1. Ge3Sn4Si (space group #8): GFN1-xTB (tight binding) mixing enthalpy with respect to Cm Ge3Si5 and Cm Ge3Sn5 6.335 meV atom⁻¹
2. L12 Fe3Pd: DFT (PBE) N(E) within ~0.2 eV of EF 1.129 states/eV per atom, average electron speed at the Fermi level 2.802 10⁵ m/s, spin polarization ratio near the Fermi energy -74.96 %, largest local magnetic moment (spin contribution) 2.806 μB
3. GeSiCSn (space group R3m), neutral Sn vacancy, 28-atom cell, from the pure elements: PET-OMat-S (machine-learned potential) E_f 3.6 eV
4. SiCO4, slab cut parallel to the (010) plane, around 8 Å in thickness, indices relative to the ordered structure's axes, outermost O exchanged for Te: rVV10 electron affinity (EA) 3.8 eV
5. A-type Lu2O3 (space group P-3m1): PBE+D3 calculated energy gap 4.1 eV; vs measured: Lu2O3 (Ia-3): band gap = 5.5 eV (optical edge)
6. potassium iodide (space group #225), (001) surface plane, film 14.0 angstroms in thickness: DFT (PBE) electron affinity (EA) 1.8 eV; vs measured: KI (Fm-3m): electron affinity = 1.2 eV
7. wurtzite AlAs (space group P63mc): r2SCAN+D3(BJ)-ATM atomic volume 23 A^3/atom; vs measured: AlAs (F-43m): volume = 22.67 Å³/atom (diffraction)
8. Hf2P2S (space group P-3m1): HSE06@PBE calculated lowest direct band-gap energy E_dir 1.207 eV
9. YTaO4 (space group P21/c): MACE-MPA-0 (machine-learned potential) compression modulus 179 GPa
10. Ta2Se (space group #129), substitutional Te on the Se site, 1 in every 8 substituted: PBE+D3(BJ) N(E) within ~0.4 eV of EF 0.542 states/eV per atom
11. MnFe2Ni9 (space group #164): MACE-MPA-0 (machine-learned potential) compression modulus 205 GPa
12. PbSn4Se5 (space group I4/mmm), (110) surface, 12.0 Å film: DFT (PBE) electron affinity (EA) 3.6 eV